Calculated properties

Compound	Symmetry	Case	Theory	Remark	Result	lab value
Cr2ZrSe8	P-3m1	on the lattice of ZrMo2Se8	PBEsol+DMFT	-	max. long-lived d moment (PM state) 0.197 μ_B; largest instantaneous d-electron local moment 1.954 μ_B; mass enhancement m*/m 1.117	-
SnCuFe	Cmcm	-	GAM	-	magnetization M 0.00 μB per atom	-
RhNiMnTa	I-4m2	-	DFT (LDA)	doubtful: it includes the strain energy of another functional's geometry	ΔEf -0.24 eV/atom	-
Ag2NiPd9	P4/mmm	-2% biaxial strain in the (001) plane	DFT-r2SCAN	-	electronic density of states near the Fermi level (within about 0.4 eV) 1.039 states/eV per atom; spin polarization near EF -31.20 %	-
Cu4PtRh3	P2/m	-	optPBE-vdW	doubtful: it includes the strain energy of another functional's geometry	ΔEf 0.01 eV/atom	-
C12H12P2S2	P-1	at 3 GPa	r²SCAN+D3(BJ)	-	V/N 9.4 Å³/atom	-
GaAlS2Te	P4_3	-	DFT-PBEsol	-	Voigt–Reuss–Hill shear modulus 19.93 GPa; E_VRH 48.23 GPa; highest zone-center phonon frequency of the computed cell 436.9 cm-1; ΔE relative to the Pmm2 configuration 0.266 meV/atom; Poisson's ratio from the Hill-averaged bulk and shear moduli 0.210; aggregate compressional wave velocity VP 3.768 km/s	-
Ca2SrTe3	P-3m1	-	DFT-HSE06	-	absorption edge at α = 10 μm⁻¹ 3.476 eV; reflectance (589 nm) 18.74 %; RI at 589 nm 2.526; Im(ñ) at 589 nm 0.000; RI at 193 nm 2.003; Im(ñ) at 193 nm 2.049	-
Mn3Sn	P63/mmc	at 4 GPa	DFT-r2SCAN	doubtful	orbital magnetic moment of the most magnetic element 0.007 μ_B	-
Hg3PbSSe3	P3m1	-4.5% biaxial strain in the (0001) plane	optB88-vdW	-	V/N 30.1 Å³/atom	-
dizirconium silicide (Zr2Si)	Pnma	-	DFT-r2SCAN	-	electronic density of states near the Fermi level (within about 0.4 eV) 0.877 states/eV per atom; relative energy E_rel (reference: P4/nmm structure) -1.34 meV/atom	-
AuCoTi4	P4/mmm	-	PBEsol+SOC	-	magnetization M 0.06 μB per atom	-
Al2Fe2Si	P-3m1	-	mBEEF	-	V/N 12.7 Å³/atom	-
MnCoGe	P63/mmc	-2.25% uniaxial strain along [11-20]	DFT-r2SCAN	-	electronic density of states near the Fermi level (within about 0.2 eV) 0.396 states/eV per atom; spin polarization near EF -3.44 %; largest single-site spin moment (m_max) 3.646 μ_B	MnCoGe (hexagonal Ni2In-type, P63/mmc): ordered moment = 2.4 μB (for Mn, NMR)
trirutile-type magnesium tantalate	-	+1.5% uniaxial strain along [110]	DFT-HSE06	-	theoretical min. direct gap 4.437 eV; harmonic mean of the directional hole effective masses 2.015 mₑ; E_strain 2.894 meV/atom; uniaxial stress (tension positive) 5.371 GPa	unstrained MgTa2O6 (P42/mnm): band gap = 4.28 eV (absorption edge in optical transmission)
Al4InP4N	Imm2	-	SOGGA11	-	lowest zone-center optical phonon frequency (negative if imaginary) 65.04 cm-1	-
Rb4HClBr2	P2/m	-	DFT-r2SCAN	doubtful	electron band mass 1.36 mₑ	-
Cu2USr2S5	C2/m	+4.5% shear strain between [001] and [010]	optPBE-vdW	-	largest single-site spin moment (m_max) 1.977 μ_B	-
Ga2HgS2Se2	P1	-	DFT-PBEsol	-	lowest zone-center optical phonon frequency (negative if imaginary) 50.69 cm-1	-
InCo2Mg	P4/mmm	-	DFT-PBEsol	-	V/N 13.8 Å³/atom	-
Cu2YMg	Fm-3m	-	DFT-PBEsol	-	V/N 17.6 Å³/atom	-
NiFe2B	I-4	+1% uniaxial strain along [001]	DFT-PBEsol	-	electronic density of states near the Fermi level (within about 0.4 eV) 0.931 states/eV per atom; spin polarization near EF -18.26 %; largest single-site spin moment (m_max) 1.878 μ_B; E_strain 1.053 meV/atom; uniaxial stress (tension positive) 3.459 GPa	-
FeLaN2	P3_121	-	OFR2	-	electronic density of states near the Fermi level (within about 0.4 eV) 0.593 states/eV per atom; spin polarization near EF -6.52 %; largest single-site spin moment (m_max) 1.314 μ_B	-
In4GaYN6	P3	-	DFT-r2SCAN	-	V/N 15.2 Å³/atom	-